When BLaNRu [P4/nmm] is calculated with DFT (PBEsol), the elastic stiffness c33 is 303.4 GPa, the elastic stiffness c44 is 72.25 GPa, the polycrystalline Poisson's ratio ν (Hill average) is 0.346, the aggregate compressional wave velocity V$_P$ is 5.802 km s⁻¹, the v$_t$ (polycrystal) is 2.815 km s⁻¹ and the Debye temperature from elastic wave velocities is 393.9 K.
When Ge$_3$SiTiW [C2] is calculated with DFT (r2SCAN), the mean atomic volume is 15.1 A^3/atom.
When HfMo$_2$N$_4$Nb [P3m1] is calculated with DFT (r2SCAN) (remark: doubtful: the average over energy may be far from the value at the Fermi level itself, and can even change the other way), the DOS within ~0.2 eV of E$_F$ is 0.510 states/eV per atom.
We ran rVV10 on Br$_2$O$_2$SmY [Imma] ((001) plane strained biaxially by +1%) and found that its magnetization M is 0.83 μB/atom.
We ran DFT (r2SCAN) on BiO$_3$Sc [C2/m] and found that its computed energy band gap is 2.70 eV.
When Cl$_6$InLuTl$_2$ [R3] (fixed ScTl$_2$InCl$_6$ cell) is calculated with hybrid DFT (HSE06), the computed lowest direct bandgap is 4.208 eV.
When CuSnSr [P6$_3$/mmc] (fixed SrCuGe cell) is calculated with DFT (r2SCAN) (remark: doubtful: two programs disagree under PBEsol), the product of resistivity and electron mean free path along the c direction is 102.7 10⁻¹⁶ Ω m².
When unstrained BaCu2GeSe4 (P3121) is measured, the optical gap is 1.91 eV (at an unstated temperature). We ran hybrid DFT (HSE06) on BaCu$_2$GeSe$_4$ [I222] ((001) plane strained biaxially by +0.75%) and found that its computed lowest direct bandgap is 1.297 eV, its strain energy E$_s$ is 0.610 meV atom⁻¹ and its mean in-plane stress σ$_∥$ (positive = tensile) is 0.491 GPa.
We ran DFT (r2SCAN) on BiCuS$_2$ [R$\bar{3}$m] and found that its static relative permittivity is 33.6.
We ran MACE-MPA-0 (machine-learned potential) on BaLaAgO4 [I4mm] and found that its frequency of the lowest Γ-point optical mode (negative values denote imaginary frequencies) is -67.27 cm-1.
We ran DFT (r2SCAN) on MoPt$_3$ [Pmmn] (+1.6% equibiaxial strain in (100), other strain components zero) and found that its DOS within ~0.2 eV of E$_F$ is 0.696 states/eV per atom, its strain energy E$_s$ is 15.56 meV atom⁻¹ and its mean in-plane stress σ$_∥$ (positive = tensile) is 9.694 GPa.
When Cl$_3$IRbSTa [P1] is calculated with DFT (PBEsol), the bulk modulus K is 8 GPa.
When CuRu$_2$Ta [Fm$\bar{3}$m] is calculated with DFT (PBEsol), the ΔH$_f$ is -0.08 eV per atom.
When AlCuGe [F$\bar{4}$3m] is calculated with DFT-LDA, the DOS within ~0.2 eV of E$_F$ is 0.207 states/eV per atom, the Fermi-surface average of v$_F$ is 7.678 10⁵ m/s, the polycrystalline shear modulus in the Voigt-Reuss-Hill approximation is 10.20 GPa, the VRH Young's modulus is 29.59 GPa, the elastic stiffness c11 is 105.5 GPa and the elastic stiffness c12 is 94.83 GPa.
We ran DFT (PBEsol) on GeIrMo [Imma] and found that its mean atomic volume is 14.7 A^3/atom.
Experiment gives unstrained BaZrO3 (cubic perovskite, Pm-3m) a band gap of 5.3 eV. When BaZrO3 [C2221] (on the lattice of BaTiO3) is calculated with DFT (r2SCAN), the computed energy band gap is 3.60 eV.
When Al$_2$O$_6$SnSr [R$\bar{3}$] is calculated with MACE-MPA-0+D3(BJ) (machine-learned potential), the bulk modulus K is 115 GPa.
When P$_2$Te$_5$ [Fdd2] is calculated with DFT-LDA (remark: doubtful: the gap is so narrow that the bands may be crossed or inverted), the computed lowest direct bandgap is 0.457 eV.
We ran AM05 on Mg7ZnO8 [R-3m] and found that its computed lowest direct bandgap is 3.629 eV.
When HfV3CN2 [Imm2] is calculated with DFT (PBEsol), the frequency of the lowest Γ-point optical mode (negative values denote imaginary frequencies) is 161.5 cm-1, the λ$_{ep}$ is 0.699 and the electronic mean free path at T = 300 K is 2.074 nm.
When AlN (F-43m) is measured, the smallest direct gap is 5.93 eV (film, spectroscopic ellipsometry). We ran GW (G0W0 from LDA) on B1 AlN (-3% equibiaxial strain in (110), other strain components zero) and found that its computed lowest direct bandgap is 8.130 eV.
We ran MACE-MPA-0 (machine-learned potential) on Hg$_2$NiRh [P4/mmm] (remark: doubtful: it relaxed to a cell whose proportions differ from the given one's by over 8%) and found that its ΔH$_f$ is 0.20 eV per atom.
We ran WC on SrVZnF6 [P312] and found that its magnetization M is 0.33 μB/atom.
When Ge$_5$SSe$_2$Te$_2$ [Cm] is calculated with r2SCAN+SOC, the computed lowest direct bandgap is 0.653 eV.
We ran DFT (r2SCAN) on As$_6$Hf$_4$PbSn [I$\bar{4}$2m] and found that its mean atomic volume is 20.5 A^3/atom.
We ran r2SCAN+rVV10 on HfSSe [C2/m] (fixed PtSSe cell) and found that its frequency of the lowest Γ-point optical mode (negative values denote imaginary frequencies) is 58.06 cm-1.
When Y2CuAl [Fm-3m] is calculated with DFT (r2SCAN), the D$_{calc}$ is 4.918 g/cc, the mean nearest-neighbour (NN) spacing is 3.087 Å, the a is 7.130 Å and the mean distance between the aluminum site and the 8 closest atoms is 3.087 Å.
Measurements on unstrained TiSe2 (P-3m1) find a volume of 21.60 Å³/atom (diffraction). When 1T-TiSe2 [P-3m1] (+2.4% uniaxial strain along [1-100]) is calculated with DFT-LDA, the mean atomic volume is 20.1 A^3/atom.
As measured, CuInS2 (I-42d) has a band gap of 1.5 eV (chalcopyrite). We ran hybrid DFT (HSE06) on chalcopyrite CuInS2 [I-42d] and found that its computed energy band gap is 1.22 eV.
We ran evGW@r2SCAN on tetragonal scheelite BiO$_4$V [I4$_1$/a] and found that its computed lowest direct bandgap is 4.160 eV.
We ran DFT (r2SCAN) on Au$_2$Pt [P$\bar{3}$m1] and found that its frequency of the lowest Γ-point optical mode (negative values denote imaginary frequencies) is 50.93 cm-1.
We ran HSE12s on CuIn3As2S2 [P-4m2] and found that its elastic stiffness c33 is 78.88 GPa, its elastic stiffness c44 is 37.62 GPa, its polycrystalline Poisson's ratio ν (Hill average) is 0.301, its aggregate compressional wave velocity V$_P$ is 4.394 km s⁻¹, its v$_t$ (polycrystal) is 2.345 km s⁻¹ and its Debye temperature from elastic wave velocities is 267.1 K.